Crystal, Symmetry, System, Theory, Result, expt.
O3SrZr, "Pnma, #62", "strontium-site sodium, 25% Na substitution", PBE, a 5.873 Å; lattice parameter b 8.266 Å; unit-cell parameter c 5.817 Å; average distance from the impurity site to the 8 nearest atoms 2.820 Å; relative variation of the volume per atom -0.349 %, -
ScInAl2N4, Imma, -, PBEsol, a 6.093 Å; lattice parameter b 6.145 Å; unit-cell parameter c 8.623 Å; density 5.551 g/cm³; nearest-neighbor distance averaged over all atoms 2.110 Å; minimum nearest-neighbour distance 2.067 Å, -
ordered W0.5Mo0.5Ru3, "P-6m2, #187", -, PBEsol, a 5.440 Å; unit-cell parameter c 4.318 Å, -
GaInO4Zn, "R3m, #160", "zinc-site aluminum, 1 in every 4 substituted", PBEsol, a 3.323 Å; unit-cell parameter c 25.64 Å; average distance from the impurity site to the 4 nearest atoms 1.826 Å; relative variation of the volume per atom 0.204 %, -
GeCSi6, Cm, -, r2SCAN, "a 12.21 Å; lattice parameter b 3.659 Å; unit-cell parameter c 6.417 Å; density 2.977 g/cm³; nearest-neighbor distance averaged over all atoms 2.149 Å; ∠(a, c) of the conventional cell 100.1 degrees", -
B20 CoGe, -, -, PBE, a 4.638 Å, "a = 4.637 Å (cubic B20 (FeSi type), powder, earlier published value)"
FeB-type SiTi, -, -, PBEsol, a 6.452 Å; lattice parameter b 3.622 Å; unit-cell parameter c 4.964 Å; density 4.349 g/cm³; nearest-neighbor distance averaged over all atoms 2.468 Å; minimum nearest-neighbour distance 2.391 Å, "a = 6.55, b = 3.64, c = 4.99 Å (published cell of synthetic SiTi, on the paper's own axes), density 4.21 g/cm³ (X-ray)"
In3GaSe2S2, P3m1, -, PBE+D3(BJ), a 3.879 Å; unit-cell parameter c 16.33 Å, -
Al2InN6Sc2Y, "P1, #1", "nitrogen-site carbon (site 2 of 6), 16.7% C substitution", PBE, a 4.946 Å; lattice parameter b 6.174 Å; unit-cell parameter c 6.256 Å; average distance from the impurity site to the 4 nearest atoms 2.185 Å; relative variation of the volume per atom 0.490 %, -
ordered PbSe0.5Te0.5, "Cm, #8", -, r2SCAN, "a 23.34 Å; lattice parameter b 4.496 Å; unit-cell parameter c 7.784 Å; density 8.031 g/cm³; nearest-neighbor distance averaged over all atoms 3.139 Å; ∠(a, c) of the conventional cell 109.4 degrees", -
ordered PbHf0.5Ti0.5O3, "Pmm2, #25", -, PBE, a 4.054 Å; lattice parameter b 8.011 Å; unit-cell parameter c 4.287 Å, -
CdMgO3Zn, "P3m1, #156", "oxygen-site nitrogen (next to 3 Cd and 3 Zn), 1 in every 12 substituted", PBEsol, a 3.094 Å; unit-cell parameter c 7.732 Å; average distance from the impurity site to the 6 nearest atoms 2.215 Å; relative variation of the volume per atom 0.088 %, -
W2S3Te, P-3m1, "In substituting for W (next to 6 S), 8.33% In", PBE+D3(BJ), a 3.281 Å; unit-cell parameter c 24.97 Å; average distance from the impurity site to the 6 nearest atoms 2.622 Å; relative variation of the volume per atom 2.182 %, -
GeMoSi, "Cmcm, #63", -, PBE, a 4.640 Å; lattice parameter b 8.074 Å; unit-cell parameter c 4.634 Å; density 7.524 g/cm³; nearest-neighbor distance averaged over all atoms 2.643 Å; minimum nearest-neighbour distance 2.640 Å, -
AgS3Ta, "Cmcm, #63", "tantalum-site molybdenum, 1 in every 6 substituted", r2SCAN, a 3.357 Å; lattice parameter b 14.19 Å; unit-cell parameter c 7.757 Å; average distance from the impurity site to the 8 nearest atoms 2.542 Å; relative variation of the volume per atom -0.840 %, -
ordered Mg0.2Cd0.2Zn0.6O, "R3m, #160", "cadmium-site aluminum, 1 in every 4 substituted", PBE, a 3.320 Å; unit-cell parameter c 40.62 Å; average distance from the impurity site to the 4 nearest atoms 1.804 Å; relative variation of the volume per atom -1.899 %, -